| Compound | Space group | System | Theory | Mean atomic volume [Å³ per atom] | expt. |
|---|---|---|---|---|---|
| KCO2H | Cmcm | - | optPBE-vdW | 14.1 | - |
| C<sub>48</sub>H<sub>20</sub>Cl<sub>4</sub> | #2 | at 2 GPa | PET-MAD-S 1.6+D3(BJ) (machine-learned potential) | 9.3 | C48H20Cl4 (P-1) at ambient pressure: volume 10.75 Å³/atom (200 K, diffraction) |
| NbRbP<sub>2</sub>O<sub>8</sub> | #12 | - | PET-OMAD-S (machine-learned potential) | 16.1 | - |
| HfAgBaNaS<sub>4</sub> | #82 | - | PET-OMat-S (machine-learned potential) | 26.4 | - |
| Na5H4F | R-3m | +1% biaxial strain in the (0001) plane | PET-MAD-S 1.6 (machine-learned potential) | 13.4 | - |
| Bi<sub>2</sub>CdBa<sub>2</sub> | #36 | - | r²SCAN | 40.3 | - |
| Y6CuAuAl4 | I4/mmm | - | r²SCAN+rVV10 | 22.9 | - |
| SnIr<sub>3</sub>Ca<sub>2</sub> | #166 | - | rMS-RPBEl | 19.3 | - |
| CdBaCs<sub>2</sub>As<sub>2</sub> | #49 | - | r²SCAN | 38.2 | - |
| GaFeMo<sub>2</sub>N | #123 | - | r²SCAN | 12.7 | - |
| In<sub>3</sub>AlMo<sub>2</sub>Sc | #65 | Cmmm order with 50% unlike pairs | GGA-PBEsol | 18.8 | - |
| InCuIrTi | #216 | -1.6% biaxial strain in the (111) plane | MACE-MPA-0 (machine-learned potential) | 15.6 | - |
| SiGe | #51 | - | PET-OMat-S (machine-learned potential) | 21.9 | - |
| Hg<sub>2</sub>Pb<sub>2</sub>SSe<sub>3</sub> | #156 | - | r²SCAN | 33.2 | - |
| Ag<sub>5</sub>Hf<sub>2</sub> | #139 | - | DFT-LDA | 17.5 | - |
| SiBiSe<sub>3</sub> | #148 | - | rev-vdW-DF2 | 27.4 | - |
| Sn<sub>2</sub>Mg<sub>3</sub>S<sub>2</sub>Te<sub>3</sub> | #160 | - | r²SCAN | 25.4 | - |
| MgLaYAl | P-43m | - | vdW-DF2 | 28.4 | - |
| CuAg<sub>2</sub>AsS<sub>4</sub> | #5 | - | GGA-PBEsol | 20.4 | - |
| Be<sub>2</sub>CsI<sub>5</sub> | #5 | - | GGA-PBEsol | 36.6 | - |
| Zr<sub>3</sub>Cd<sub>2</sub>O<sub>8</sub> | #12 | +1% biaxial strain in the (010) plane | r²SCAN | 14.5 | - |
| Al<sub>9</sub>NiRu<sub>2</sub>Ti<sub>4</sub> | #99 | - | PET-OMat-S (machine-learned potential) | 15.0 | - |
| NiAgCo<sub>4</sub> | #187 | - | HSEsol | 12.5 | - |
| InAg<sub>7</sub> | #225 | - | GGA-PBEsol | 17.2 | - |